Sc2GaAlO6 in P-6m2, no. 187 by MACE-MPA-0 (machine-learned potential) -> mean atomic volume 11.0 A^3/atom
Pt4GeSi3 in Cmc2_1, no. 36, -1% (001) biaxial strain by PBE -> mean atomic volume 15.6 A^3/atom
hcp magnesium metal by PW91 -> mean atomic volume 22.9 A^3/atom [experimental value: volume = 23.79 Å³/atom (diffraction)]
Y2GeSiO7 in Cm, +2% biaxial strain in the (001) plane, other dimensions held by WC (remark: doubtful) -> hole effective mass mh* harmonically averaged over directions 2.721 m₀
c-boron monophosphide by r²SCAN -> melting temperature 2501 K [experimental value: melting point = 2530 °C]
PtSb in P6_3/mmc, no. 194, under 7.5 GPa by MACE-MPA-0 (machine-learned potential) -> mean atomic volume 20.3 A^3/atom [experimental value: PtSb (P63/mmc) at ambient pressure: volume = 20.20 Å³/atom (diffraction)]
ScAl3N4 in Pm-3m, no. 221, uniaxial strain ∥ [110]: +3%, transverse dimensions constant by PBEsol -> low-frequency dielectric constant 42.8 [experimental value: Al0.75Sc0.25N (wurtzite, P63mc): static permittivity = 12.5 (film, along c, impedance spectroscopy)]
trigonal elemental selenium by PBEsol (remark: doubtful: it relaxed to a cell whose proportions differ from the given one's by over 8%) -> G_VRH 19.70 GPa, E_VRH 48.25 GPa, elastic constant C11 37.12 GPa, elastic constant C12 10.50 GPa, elastic constant C13 28.91 GPa [experimental value: shear modulus = 6.46 GPa (gray), Young's modulus = 23.4 GPa (hexagonal, isotropic average from single-crystal elastic constants, ultrasonics), C11 = 18.7 GPa (hexagonal, single crystal, 300 K), C12 = 7.1 GPa (hexagonal, single crystal, 300 K), C13 = 20.2 GPa (at room temperature, on a single crystal)]